DFT results

| formula | space group | theory | remark | result | observed |
|---|---|---|---|---|---|
| VNiGe | Pnma | r2SCAN | - | maximum atomic magnetic moment μ_max 1.72 μB; magnetization 0.00 T; magnitude of the spin polarization at the Fermi level 0.0 %; energetic preference for ferromagnetism over the lowest-lying alternative ordering -109 meV per magnetic atom | - |
| NaCr2F6 | Cccm | r2SCAN+U | the magnetic order is undecided | maximum atomic magnetic moment μ_max 2.94 μB; magnetization 0.27 T; energetic preference for ferromagnetism over the lowest-lying alternative ordering -50.2 meV per magnetic atom | - |
| CdMnSi2O6 | C2 | r2SCAN+U | - | maximum atomic magnetic moment μ_max 4.25 μB; magnetization 0.00 T; energetic preference for ferromagnetism over the lowest-lying alternative ordering -12 meV per magnetic atom | - |
| Na2Mn3Cl8 | R-3m | r2SCAN | - | maximum atomic magnetic moment μ_max 4.46 μB; magnetization 0.19 T; energetic preference for ferromagnetism over the lowest-lying alternative ordering -1 meV per magnetic atom | - |
| Rb2AgMoI6 | Fm-3m | HSE06 | - | maximum atomic magnetic moment μ_max 2.45 μB; magnetization 0.00 T | - |
| LaOsO4 | P2/c | r2SCAN | - | maximum atomic magnetic moment μ_max 1.11 μB; magnetization 0.00 T; energetic preference for ferromagnetism over the lowest-lying alternative ordering -222 meV per magnetic atom | - |
| EuCN2 | R-3m | r2SCAN | - | maximum atomic magnetic moment μ_max 6.75 μB; magnetization 1.23 T; magnitude of the spin polarization at the Fermi level 100 %; energetic preference for ferromagnetism over the lowest-lying alternative ordering 6 meV per magnetic atom | - |
| Gd4ThCN4 | I4/mmm | r2SCAN | the magnetic order is undecided | maximum atomic magnetic moment μ_max 6.94 μB; magnetization 0.00 T; magnitude of the spin polarization at the Fermi level 0.0 %; energetic preference for ferromagnetism over the lowest-lying alternative ordering -1 meV per magnetic atom | - |
| LiCuF4 | Cmc2_1 | r2SCAN | - | maximum atomic magnetic moment μ_max 1.12 μB; magnetization 0.00 T; energetic preference for ferromagnetism over the lowest-lying alternative ordering -216 meV per magnetic atom | - |
| Ce2CrReN6 | I4mm | r2SCAN | - | maximum atomic magnetic moment μ_max 1.44 μB; magnetization 0.00 T; magnitude of the spin polarization at the Fermi level 0.0 %; energetic preference for ferromagnetism over the lowest-lying alternative ordering -67 meV per magnetic atom | - |
| BiMn2O2(PO4) | Pnma | r2SCAN+U | - | maximum atomic magnetic moment μ_max 4.18 μB; magnetization 0.00 T; energetic preference for ferromagnetism over the lowest-lying alternative ordering -14 meV per magnetic atom | - |
| Ce3Ni7Al13Ge6 | R3m | r2SCAN | the magnetic order is undecided | maximum atomic magnetic moment μ_max 1.00 μB; magnetization 0.08 T; magnitude of the spin polarization at the Fermi level 18 % | - |
| AlCr3O6 | C2 | r2SCAN+U | - | maximum atomic magnetic moment μ_max 2.40 μB; magnetization 0.00 T; energetic preference for ferromagnetism over the lowest-lying alternative ordering -46 meV per magnetic atom | - |
| KLa2V3O9 | C2/m | r2SCAN | - | maximum atomic magnetic moment μ_max 0.93 μB; magnetization 0.00 T; magnitude of the spin polarization at the Fermi level 0.0 % | - |
| VSb2O6(OH) | P-1 | r2SCAN+U | - | maximum atomic magnetic moment μ_max 1.49 μB; magnetization 0.00 T; energetic preference for ferromagnetism over the lowest-lying alternative ordering -21 meV per magnetic atom | - |
| Co2(AsO4)Cl | P2_1/m | r2SCAN | - | maximum atomic magnetic moment μ_max 2.53 μB; magnetization 0.00 T; energetic preference for ferromagnetism over the lowest-lying alternative ordering -17 meV per magnetic atom | - |
| Mn4As2Te | R-3m | HSE06 | - | maximum atomic magnetic moment μ_max 4.50 μB; magnetization 0.00 T; energetic preference for ferromagnetism over the lowest-lying alternative ordering -222 meV per magnetic atom | - |
| NiS2 | Pnnm | r2SCAN | - | maximum atomic magnetic moment μ_max 1.28 μB; magnetization 0.00 T; energetic preference for ferromagnetism over the lowest-lying alternative ordering -133 meV per magnetic atom | NiS2 (phase not stated): ordered moment = 1.17 μB (for Ni, composite of 1.0 and 0.6 muB components, below weak-ferromagnetic transition, non-unique structure, neutron diffraction) |
| Ba2MnPb2 | Ibam | r2SCAN | - | maximum atomic magnetic moment μ_max 4.16 μB; magnetization 0.00 T; magnitude of the spin polarization at the Fermi level 0.0 %; energetic preference for ferromagnetism over the lowest-lying alternative ordering -6 meV per magnetic atom | - |
| Cs3NiO2 | Pnnm | r2SCAN+rVV10 | the magnetic order is undecided | maximum atomic magnetic moment μ_max 0.82 μB; magnetization 0.00 T; energetic preference for ferromagnetism over the lowest-lying alternative ordering -0.6 meV per magnetic atom | - |
| RbBaNiO3 | P2_1/m | HSE06 | - | maximum atomic magnetic moment μ_max 1.89 μB; magnetization 0.00 T; energetic preference for ferromagnetism over the lowest-lying alternative ordering -206 meV per magnetic atom | - |
| ScTiFe4 | F-43m | r2SCAN | - | maximum atomic magnetic moment μ_max 2.55 μB; magnetization 0.95 T; magnitude of the spin polarization at the Fermi level 24 % | - |
| Rb2MnF5 | P4/mmm | PBE | - | maximum atomic magnetic moment μ_max 3.15 μB; magnetization 0.00 T; energetic preference for ferromagnetism over the lowest-lying alternative ordering -75 meV per magnetic atom | ordered moment = 3.3 μB (for Mn, give or take 0.1, by neutron diffraction, on a powder) |
| ZnMn2O3 | Cmc2_1 | r2SCAN | - | maximum atomic magnetic moment μ_max 3.90 μB; magnetization 0.00 T; energetic preference for ferromagnetism over the lowest-lying alternative ordering -154 meV per magnetic atom | - |
| CsW2F7 | P4/mmm | r2SCAN+U+rVV10 | - | maximum atomic magnetic moment μ_max 1.43 μB; magnetization 0.00 T; energetic preference for ferromagnetism over the lowest-lying alternative ordering -87 meV per magnetic atom | - |
| Ca3Co5O10 | Cm | r2SCAN+U | the magnetic order is undecided | maximum atomic magnetic moment μ_max 0.90 μB; magnetization 0.06 T; energetic preference for ferromagnetism over the lowest-lying alternative ordering 0.0 meV per magnetic atom | - |
| Cs2PdIrO4 | C2/m | r2SCAN | - | maximum atomic magnetic moment μ_max 1.10 μB; magnetization 0.00 T; energetic preference for ferromagnetism over the lowest-lying alternative ordering -6.7 meV per magnetic atom | - |
| Fe3ZnB2 | C2/m | r2SCAN | the magnetic order is undecided | maximum atomic magnetic moment μ_max 2.26 μB; magnetization 0.00 T; magnitude of the spin polarization at the Fermi level 0.0 %; energetic preference for ferromagnetism over the lowest-lying alternative ordering -3 meV per magnetic atom | - |
| RbGdTe4 | P4/nbm | PBE | - | maximum atomic magnetic moment μ_max 6.93 μB; magnetization 0.00 T; energetic preference for ferromagnetism over the lowest-lying alternative ordering -6 meV per magnetic atom | - |
| FeWO4 | P2/c | PBE | - | maximum atomic magnetic moment μ_max 3.38 μB; magnetization 0.62 T; magnitude of the spin polarization at the Fermi level 100 %; energetic preference for ferromagnetism over the lowest-lying alternative ordering 16 meV per magnetic atom | ordered moment = 4.75 μB (for Fe, 30 K, neutron powder diffraction) |
| LiMn2O4 | R3m | PBE | - | maximum atomic magnetic moment μ_max 3.46 μB; magnetization 0.33 T; energetic preference for ferromagnetism over the lowest-lying alternative ordering -88 meV per magnetic atom | - |
| V2O(PO4) | P-1 | r2SCAN+rVV10 | - | maximum atomic magnetic moment μ_max 1.97 μB; magnetization 0.00 T; energetic preference for ferromagnetism over the lowest-lying alternative ordering -263 meV per magnetic atom | V2O(PO4) (C2/c): ordered moment = 1.2 μB (single crystal, for V, 4 K, single-crystal neutron diffraction); VP0.5O2.5 (alloy, C2/c): saturation moment per atom = 0.0775 μB (2 K, magnetisation) |